crystal  symmetry  method  remark  calculated VBM–CBM gap [eV]  lab value
monoclinic C14H15FeNO2  P21, monoclinic  HSE06  -  4.60  -
tetragonal ordered Ta2.5Nb0.5Mo2  P4/mmm, tetragonal  r²SCAN  -  0.00  -
orthorhombic La-Pt-Sn compound La2PtSn  Amm2, orthorhombic  r²SCAN  -  0.00  -
orthorhombic Hf-Au compound HfAu5  Cmmm, orthorhombic  r²SCAN  -  0.00  -
triclinic RbGeTaS5  P-1, triclinic  HSE06  -  1.65  band gap 1.92 eV (triclinic)
rhombohedral lead zinc indium oxide PbZnIn2O6  R3, rhombohedral  HSE06  -  1.88  -
monoclinic potassium yttrium copper sulfide K2Y4Cu4S9  C2/m, monoclinic  HSE06  -  1.82  -
CsDyMgTe3  Cmcm  HSE06  4f levels left out  2.36  -
cubic ordered Ba0.25Sr0.75Te  Pm-3m, cubic  r2SCAN+rVV10  -  2.02  -
hexagonal SrZnOTe  P63mc, hexagonal  HSE06  -  2.89  -
orthorhombic Ca-Ag-Al compound Ca3Ag5Al6  Pmmn, orthorhombic  r²SCAN  -  0.00  -
K2ReOCl5  Pnma  HSE06  -  2.27  -
monoclinic sodium scandium protactinium sulfide Na3Sc2PaS6  C2/m, monoclinic  r²SCAN  -  0.00  -
Sr2CoZnN  P4/mmm  r²SCAN  -  0.00  -
TaO2F  Imma  HSE06  -  4.09  TaO2F (Pm-3m): optical gap 4.1 eV (powder, diffuse reflectance)
AgCo2Se4  Fd-3m  HSE06  -  0.00  -
Sc2Ir2Zn  C2/c  r²SCAN  -  0.00  -
Rb2PbU3O12  R-3m  HSE06  -  3.11  -
orthorhombic Ba-Mg-Pd compound BaMg2Pd  Cmcm, orthorhombic  r²SCAN  -  0.00  -
monoclinic InSb2S4Cl  C2/m, monoclinic  HSE06  -  2.20  band gap 1.8 eV (UV-vis diffuse reflectance)
trigonal SrYb(OH)2Br2  P3m1, trigonal  HSE06  -  2.24  -
Na3TlCl6  C2  HSE06  -  3.71  -
MgBeSe2  Cm  HSE06  -  3.71  -
K2Ge(OH)6  R-3  r²SCAN  -  5.05  -
rhombohedral BiFeO3  R3c, rhombohedral  HSE06  -  3.43  -
orthorhombic La-Ru-Ag compound La5Ru2Ag2  Cmce, orthorhombic  r²SCAN  -  0.00  -
triclinic C13H14N2O  P-1, triclinic  HSE06  -  2.59  -
orthorhombic rubidium lutetium mercury sulfide RbLuHgS3  Cmcm, orthorhombic  HSE06  -  2.95  -
trigonal potassium lithium rhenium fluoride KLiReF6  P-31c, trigonal  HSE06  -  4.19  -
cubic barium bismuth iodide Ba3BiI3  Pm-3m, cubic  r2SCAN+rVV10  -  0.99  -
NbCrMn4  F-43m  r²SCAN  -  0.00  -
Pd7InBi2Sb2  C2/m  r²SCAN  -  0.00  -